Simulation summary

Calculations on ordered Hf0.5Zr0.5SiO4 in I-4m2, no. 119 (+3% (001) biaxial strain) with PBEsol yield an average volume per atom of 11.4 Å³ per atom. Calculations on ditungsten pentoxide in Cmmm, no. 65 with r2SCAN yield a D(E) averaged from about 0.2 eV below to about 0.2 eV above EF of 0.260 states/eV per atom. Calculations on MgGdP2 in I41/amd with PBE+U yield a max. atomic spin moment ms of 6.910 μB. Calculations on ZnSnPbCl6 in P312, no. 149 (lattice parameters set to CdSnPbCl6 values) with PBEsol yield an average nearest-neighbor distance of 2.614 Å and a mean distance between the zinc site and the 6 closest atoms of 2.530 Å. Calculations on ordered RuGe0.25Si0.75 in R3, no. 146 (+2% biaxial strain parallel to (0001), zero out-of-plane strain) with PBEsol yield a calculated smallest valence-to-conduction band gap at the same k-point of 0.267 eV. With PBE, we obtain for NbCr4MoC6 in P-6m2, no. 187 a D(E) averaged from about 0.4 eV below to about 0.4 eV above EF of 0.433 states/eV per atom. Calculations on AgZn in P4/mmm (started as P4/mmm) with MACE-MPA-0 (machine-learned potential) (remark: doubtful) yield a polycrystalline P-wave velocity of 3.568 km/s, a polycrystalline shear wave velocity of 1.491 km/s and a θD from elastic constants of 198.9 K. Experimentally, AgZn (Pm-3m) has a Debye temperature of 217.1 K (polycrystal, calorimetric, adiabatic calorimetry). Calculations on 3C-silicon carbide in F-43m, no. 216 (external pressure of 12 GPa) with PW91 yield an average electronic part of the relative permittivity of 6.800. In the lab, SiC (3C, F-43m) at ambient pressure shows an electronic permittivity of 6.52.